Simulation summary

vdW-DF-cx gives orthorhombic Ti$_2$MoAu (Ama2) (remark: doubtful: it includes the strain energy of another functional's geometry) a formation energy of -0.29 eV/atom.

r²SCAN gives tetragonal CaZn$_3$Ga (I4mm) (on the lattice of SrZn3Ga) a density of states within about 0.2 eV of the Fermi level of 0.388 states/eV per atom, a Drude plasma energy (mean over directions) of 6.261 eV, a Drude plasma energy (in the basal plane) of 6.008 eV, a Drude plasma energy (along c) of 6.737 eV, a resistivity times mean free path, ρλ (mean over directions) of 11.56 10⁻¹⁶ Ω m² and a resistivity times mean free path, ρλ (in the basal plane) of 11.63 10⁻¹⁶ Ω m².

MACE-MPA-0+D3(BJ) (machine-learned potential) gives orthorhombic In$_2$SnTeO$_8$ (Cmmm) a lowest optical phonon at the zone centre (negative if imaginary) of 82.56 cm⁻¹.

Experimentally, CaF2 (Fm-3m) has a shear modulus of 42.5 GPa (fluorite), a Young's modulus of 99 GPa (Kodak Irtran 3), a C11 of 170.78 GPa (single crystal, 293 K), a C12 of 44.5 GPa (at room temperature, on a single crystal), a C44 of 33.83 GPa (single crystal, 300 K) and a Poisson's ratio of 0.29 (fluorite). GGA-PBEsol gives cubic calcium fluoride (Fm-3m) a shear modulus (Hill average) of 42.19 GPa, a Young's modulus (Hill average) of 108.9 GPa, an elastic constant C11 of 166.6 GPa, an elastic constant C12 of 46.89 GPa, an elastic constant C44 of 33.29 GPa and a Poisson's ratio (Hill average) of 0.291.

r²SCAN predicts that baddeleyite-type TiO2 (P21/c) (+1.5% shear strain between [100] and [010]) has a mean distance to the nearest neighbour of 1.906 Å, a shortest distance from O to its first shell of neighbours of 1.857 Å and a longest distance from O to its first shell of neighbours of 2.235 Å.

GGA-PBEsol gives moncheite (platinum ditelluride) a density of states within about 0.2 eV of the Fermi level of 0.417 states/eV per atom and a mean Fermi velocity of 5.804 10⁵ m/s.

r2SCAN+SOC predicts that monoclinic LaLuSeS (Cm) has a volume of 23.7 Å³/atom.

SevenNet-0 (machine-learned potential) gives rhombohedral Sn$_2$AsTe (R-3m) a volume of 28.3 Å³/atom.

In the lab, unstrained GeO2 (P42/mnm) shows a static permittivity of 14.5 (single crystal, in the basal plane, infrared reflectance). r²SCAN predicts that argutite (germanium dioxide) (+1.5% shear strain between [001] and [110]) has a static dielectric constant of 12.9.

PET-OMAD-S (machine-learned potential) gives Mg2Sc6C (Fm-3m) a bulk modulus of 56 GPa.

As measured, unstrained BaO (NaCl type, Fm-3m) has a smallest direct gap of 3.98 eV (single crystal, 2 K, direct gap at X point). sX-LDA predicts that NiAs-type BaO (P63/mmc) (-1% biaxial strain in the (11-20) plane) has a calculated smallest direct gap of 3.537 eV, an energy relative to the unstrained cell of 2.193 meV/atom and a mean in-plane stress, positive in tension of -1.548 GPa.

r²SCAN gives monoclinic TaCoRh (C2/m) a volume of 13.8 Å³/atom.